| crystal | symmetry | system | functional | remark | result | experimental value |
|---|---|---|---|---|---|---|
| AlTaO4 | C2/m | (110) surface, 10.9 Å film | DFT-LDA | - | CBM depth below vacuum 3.69 eV | - |
| Zn$_{3}$CdSe$_{4}$ | P$\bar{4}$3m | - | PBE+D3(BJ) | - | volume 24.0 Å³/atom | - |
| rhombohedral LaOF(0001) surface | - | film thickness 6.7 Å | r²SCAN | - | E$_{vac}$ − E$_{VBM}$ 5.78 eV | - |
| rock salt HfN(001) surface | Fm$\bar{3}$m | film thickness 4.5 Å | MACE-MPA-0 (machine-learned potential) | - | surface formation energy 1.33 J/m2 | - |
| rutile-type OsO$_{2}$(100) surface | - | film thickness 6.7 Å | GGA-PBEsol | - | average nearest-neighbor distance 1.936 angstrom; slab thickness between the outermost nuclei 6.465 angstrom; minimum interatomic distance 1.928 angstrom | - |
| CuZnSe$_{2}$ | R3m | - | GGA-PBEsol | - | density of electronic states g(E) within roughly 0.4 eV on either side of the Fermi level 0.478 states/eV per atom | - |
| Si2N2O | Cmc21 | (010) surface, 11.0 Å film | GGA-PBEsol | - | CBM depth below vacuum 3.48 eV | - |
| Cd$_{4}$Hg$_{2}$SeS$_{5}$ | P3m1 | - | Stillinger-Weber (force field) | - | bulk modulus K 62 GPa | - |
| SnSb2Te4 | R-3m | sheet, 2 layers | rev-vdW-DF2 | - | calculated lowest direct bandgap 0.343 eV | - |
| SrCaSTe | R3m | - | GGA-PBE | - | a 4.382 angstrom; lattice parameter c 21.70 angstrom; mass per unit volume 3.969 g/cm³; average nearest-neighbor distance 3.036 angstrom; minimum interatomic distance 2.973 angstrom | - |
| Sc$_{2}$InGaO$_{6}$ | Cm | point defect F$_{\mathrm{O}}$ (next to 1 Ga), 1 out of 18 | HSEsol | - | calculated largest gap near E$_{F}$ 3.040 eV; calculated E$_{LUMO}$ − E$_{HOMO}$ 0.581 eV; net spin magnetic moment per cell 1 μ_B; maximum local spin moment 0.179 μ_B | - |
| LiNiSSe(11$\bar{2}$0) surface | P3m1 | film thickness 5.2 Å | GGA-PBEsol | - | work function φ 4.80 eV | - |
| LaS | I4/mmm | - | r²SCAN | - | volume 25.5 Å³/atom | LaS (Fm-3m): volume 24.24 Å³/atom (diffraction) |
| Mo$_{6}$GaSb | Pm$\bar{3}$ | - | GGA-PBE | - | density of electronic states g(E) within roughly 0.4 eV on either side of the Fermi level 0.552 states/eV per atom | - |
| BaSrZrTiO$_{6}$ | F$\bar{4}$3m | - | GGA-PBE | - | electron effective mass 0.62 m_e | - |
| In$_{5}$GaAs$_{6}$ | Cm | - | GGA-PBE | doubtful | polycrystalline shear modulus in the Voigt-Reuss-Hill approximation 22.98 GPa; polycrystalline Young's modulus (Hill) 59.80 GPa; ν (Hill average) 0.301; empirically predicted hardness H$_{V}$ 3.470 GPa; v$_{L}$ (polycrystal) 3.904 km/s; S-wave velocity of the polycrystalline material 2.083 km/s | - |
| GaAl$_{3}$Sb$_{4}$ | P$\bar{4}$m2 | point defect Si$_{\mathrm{Sb}}$ (next to 2 Al and 2 Ga), 1 out of 16 | DFT-LDA | - | a 4.288 angstrom; lattice parameter c 12.22 angstrom; mean dopant–neighbour distance over the 4 closest atoms 2.425 angstrom; atomic volume change ΔΩ/Ω$_{0}$ -1.632 % | - |
| NbNiAl$_{2}$ | I$\bar{4}$m2 | - | GGA-PBEsol | doubtful: it includes the strain energy of another functional's geometry | E$_{f}$ -0.27 eV atom⁻¹ | - |
| CoPtSi$_{4}$(101) surface | P4/mmm | film thickness 6.4 Å | DFT-LDA | - | density of electronic states g(E) within roughly 0.2 eV on either side of the Fermi level 0.210 states/eV per atom | - |
| NaBiTi$_{2}$O$_{6}$ | R3 | point defect V$_{\mathrm{Bi}}$ (q = 0), 40-atom supercell | r2SCAN+D3(BJ) | - | calculated largest gap near E$_{F}$ 1.614 eV; calculated E$_{LUMO}$ − E$_{HOMO}$ 0.376 eV | undoped NaBiTi2O6 (alloy, R3c): band gap 3.26 eV (diffuse reflectance) |
| InBi(001) surface | P4/nmm | film thickness 19.6 Å | GGA-PBEsol | - | average nearest-neighbor distance 3.068 angstrom; slab thickness between the outermost nuclei 18.32 angstrom; minimum interatomic distance 3.023 angstrom | - |
| Cu$_{2}$GaAlO$_{4}$ | Pnnm | - | GGA-PBE | - | volume 10.8 Å³/atom | - |
| Pt5NiSi3 | Amm2 | (010) surface, 22.5 Å film | GGA-PBEsol | - | density of electronic states g(E) within roughly 0.2 eV on either side of the Fermi level 0.239 states/eV per atom | - |
| zinc-blende GaN | F-43m | - | PBE+D2 | doubtful: it includes the strain energy of another functional's geometry | E$_{f}$ -0.60 eV atom⁻¹ | GaN (P63mc): formation enthalpy -160 kJ/mol |